LaVO4 (I4_1/a, #88), substitutional Cl on the O site (Cl_O), 12.5% Cl-doped
functional: revTPSS
remark: doubtful
theoretical widest gap near the Fermi level: 2.250 eV
experiment: undoped LaVO4 (monoclinic monazite, P21/c): band gap 3.5 eV (powder)

ordered GaP0.375As0.625 (P2, #3)
functional: DFT (LDA)
theoretical widest gap near the Fermi level: 0.768 eV
theoretical gap between filled and empty levels: 0.768 eV

CdZnSnSe4 (I-4), neutral O interstitial, 35-atom cell
functional: DD-RSH-CAM
theoretical widest gap near the Fermi level: 2.198 eV
theoretical gap between filled and empty levels: 2.198 eV

BaH5O3Cl (P4/nmm, #129)
functional: r2SCAN+D3(BJ)
theoretical widest gap near the Fermi level: 5.555 eV
theoretical gap between filled and empty levels: 5.555 eV

LiNbO3-type MgTiO3 (R3c, #161), substitutional Sr on the Ti site (Sr_Ti), 1 out of 8
functional: SCAN0
remark: doubtful
theoretical widest gap near the Fermi level: 3.158 eV
experiment: undoped MgTiO3 (geikielite, R-3): band gap 3.7 eV

Cs2TaSI5 (I4mm, #107), substitutional P on the S site (P_S), 1 out of 4
functional: DD-RSH-CAM
remark: doubtful
theoretical widest gap near the Fermi level: 1.414 eV
theoretical gap between filled and empty levels: 1.414 eV

In5AlP6 (Pmm2, #25), substitutional Ge on the In site (Ge_In) (site 2 of 3), 1 out of 10
functional: DFT-PBEsol
theoretical widest gap near the Fermi level: 0.527 eV
theoretical gap between filled and empty levels: 0.000 eV

Ti4Pt4Ge3Si (Cm, #8), neutral Ti vacancy (V_Ti) (site 1 of 4), 36-atom simulation cell
functional: DFT-PBEsol
theoretical widest gap near the Fermi level: 0.539 eV
theoretical gap between filled and empty levels: 0.000 eV

Ca2AlGeAs (P-1), Pb substituting for As, 1 in 6
functional: DFT-HSE06
theoretical widest gap near the Fermi level: 0.224 eV
theoretical gap between filled and empty levels: 0.224 eV
net spin moment of the cell: 1 μB
largest spin moment on one atom: 0.223 μB

ordered Mg0.5Hg0.5Se (I-42d, #122), neutral antisite Hg on the Mg sublattice (Hg_Mg), 32-atom simulation cell
functional: DFT-HSE06
theoretical widest gap near the Fermi level: 1.419 eV
theoretical gap between filled and empty levels: 1.419 eV

PdZnF6 (R-3, #148), substitutional Ga on the Zn site (Ga_Zn), 1 out of 4
functional: DFT-r2SCAN
theoretical widest gap near the Fermi level: 1.067 eV
theoretical gap between filled and empty levels: 0.000 eV

rock salt MgSe, substitutional Cr on the Mg site (Cr_Mg), 1 out of 16
functional: optPBE-vdW
theoretical widest gap near the Fermi level: 1.071 eV
theoretical gap between filled and empty levels: 0.000 eV
experiment: undoped MgSe (zinc blende, F-43m): band gap 4.05 eV (300 K)